B1WC run on beta-B3Si, chlorine substitutional on boron (site 2 of 4), sublattice concentration 1/48 (remark: doubtful) finished: calculated widest band gap in the vicinity of the Fermi level = 0.951 eV [experiment: undoped B3Si (Imma): band gap = 2.0 eV (diffuse reflectance)]
PBEsol run on Cu2F2H3KO8P2 (space group C2/m), neutral oxygen vacancy defect (site 1 of 3), 36-atom supercell finished: calculated widest band gap in the vicinity of the Fermi level = 2.645 eV, calculated highest occupied to lowest unoccupied eigenvalue gap = 0.170 eV
PBE0-1/3 run on Br6GeMn2 (space group C2/m), selenium substitutional on bromine (next to 2 Ge and 1 Mn), sublattice concentration 1/24 finished: calculated widest band gap in the vicinity of the Fermi level = 3.289 eV, total magnetic moment per cell = 39 μB, largest local spin magnetic moment μ_spin = 4.595 μB
r2SCAN+D3(BJ) run on B4H16LiY (space group P-42m), neutral hydrogen vacancy defect (site 2 of 3), 44-atom supercell finished: calculated widest band gap in the vicinity of the Fermi level = 2.501 eV, calculated highest occupied to lowest unoccupied eigenvalue gap = 1.829 eV
HSE06 run on Cl2Cs2F4Hf (space group C2/m), neutral chlorine vacancy defect, 36-atom supercell finished: calculated widest band gap in the vicinity of the Fermi level = 4.576 eV, calculated highest occupied to lowest unoccupied eigenvalue gap = 1.713 eV, total magnetic moment per cell = 1 μB
B3LYP run on Al7As2P4Sb (space group R3m) finished: calculated widest band gap in the vicinity of the Fermi level = 1.376 eV, calculated highest occupied to lowest unoccupied eigenvalue gap = 1.376 eV
PBEsol0 run on MgO6Sc2V (space group P1) finished: calculated widest band gap in the vicinity of the Fermi level = 3.662 eV, calculated highest occupied to lowest unoccupied eigenvalue gap = 3.662 eV, largest local spin magnetic moment μ_spin = 0.814 μB
r2SCAN+rVV10 run on Cd5HgSSe5 (space group R3) finished: calculated widest band gap in the vicinity of the Fermi level = 0.826 eV, calculated highest occupied to lowest unoccupied eigenvalue gap = 0.826 eV
r2SCAN+D3(BJ) run on AsCsH (space group C2/m) finished: calculated widest band gap in the vicinity of the Fermi level = 0.900 eV, calculated highest occupied to lowest unoccupied eigenvalue gap = 0.900 eV
HSE06 run on InAl5Sb6 (space group P3m1), Ge substituting for In, 1 in 4 (remark: doubtful) finished: calculated widest band gap in the vicinity of the Fermi level = 0.484 eV, total magnetic moment per cell = 0.500 μB, largest local spin magnetic moment μ_spin = 0.079 μB
r²SCAN run on AsCuNaRb (space group P2_1/m), neutral arsenic vacancy defect, 32-atom supercell finished: calculated widest band gap in the vicinity of the Fermi level = 0.997 eV, calculated highest occupied to lowest unoccupied eigenvalue gap = 0.000 eV
r²SCAN run on In4GaAlP6 (space group P3m1) finished: calculated widest band gap in the vicinity of the Fermi level = 1.068 eV, calculated highest occupied to lowest unoccupied eigenvalue gap = 1.068 eV